Computed values

| Formula | Space group | Case | Functional | Remark | Result | experiment |
|---|---|---|---|---|---|---|
| tetragonal AlPt₂Pd | P4/mmm | - | MACE-MPA-0 (machine-learned potential) | - | compression modulus 198 GPa | - |
| tetragonal InCu₂BaS₄ | I-42m | substitutional Al impurity at the In site, 1 of 4 replaced | HSE06 hybrid DFT | - | density of states within about 0.4 eV of the Fermi energy 0.285 states/eV per atom | - |
| monoclinic ZnHgSSe | Cm | neutral Hg monovacancy (site 2 of 3), 48 atoms per supercell, pure elements as reference | vdW-DF | doubtful: it includes the strain energy of another functional's geometry | E_form -0.20 eV | - |
| monoclinic Al₂V₅(001) surface | C2/m | film 6.6 angstroms in thickness | DFT (PBEsol) | - | E_vac − EF 3.60 eV | - |
| orthorhombic Al₂Pd | Pnma | substitutional Ge impurity at the Al site (10-fold site), 1 of 16 replaced | HSE06 hybrid DFT | - | ΔE_sub 0.94 eV | - |
| rhombohedral Zn₂RbBO₃Br₂ | R32 | neutral Br monovacancy, 36 atoms per supercell, pure elements as reference | r2SCAN+D3(BJ)-ATM | doubtful: it includes the strain energy of another functional's geometry | E_form 4.08 eV | - |
| orthorhombic Sn₄In₃AgBa₂ | C222 | - | HSE06 hybrid DFT | - | density of states within about 0.4 eV of the Fermi energy 0.297 states/eV per atom | - |
| orthorhombic Zn₆Ca₅Sr | Cmmm | - | r2SCAN meta-GGA | - | density of states within about 0.4 eV of the Fermi energy 0.629 states/eV per atom | - |
| calcium dichloride | - | thin (101)-oriented layer, thickness t ≈ 14 Å | HSE06 hybrid DFT | - | VBM depth below vacuum 8.19 eV | - |
| Bi | P63/mmc | - | PET-OMat-S (machine-learned potential) | - | V/N 42.9 Å³ per atom | Bi (R-3m): volume = 35.38 Å³/atom (diffraction) |
| hexagonal indium monobismuthide(11-20) surface | P6₃mc | film 4.7 angstroms in thickness | DFT (PBEsol) | - | VBM depth below vacuum 4.61 eV | - |
| tetragonal Ni₄Co₄Fe | I4/mmm | - | DFT (PBEsol) | - | second-order elastic constant C13 190.4 GPa; second-order elastic constant C33 307.5 GPa; second-order elastic constant C44 162.5 GPa; largest local spin magnetic moment μ_spin 2.612 μ_B; Poisson's ratio νH in the Hill approximation 0.294; longitudinal sound velocity vl (polycrystalline) 6.383 km s⁻¹ | - |
| triclinic Ga₈TeSe₅S₂ | P1 | substitutional P impurity at the S site (site 1 of 2), 1 of 4 replaced | HSE06+D3(BJ) | - | theoretical largest Eg near the Fermi energy 1.145 eV; theoretical energy gap between occupied and unoccupied states 0.000 eV | - |
| FeZnSn2O6 | R3 | Co substituting for Fe, 1 in 4 | DFT (PBEsol) | - | density of states within about 0.4 eV of the Fermi energy 0.361 states/eV per atom; electron spin polarization in an energy window around EF -95.58 %; total spin moment per cell 15.47 μ_B; largest local spin magnetic moment μ_spin 3.562 μ_B | - |
| orthorhombic IrNbB₃(001) surface | Cmcm | film 4.7 angstroms in thickness | PET-MAD-S 1.6 (machine-learned potential) | - | surface energy γ 2.54 J m-2 | - |
| monoclinic Mo₂Nb₅Ti₅ | C2/m | - | r2SCAN+D3(BJ)-ATM | - | density of states within about 0.4 eV of the Fermi energy 1.354 states/eV per atom | - |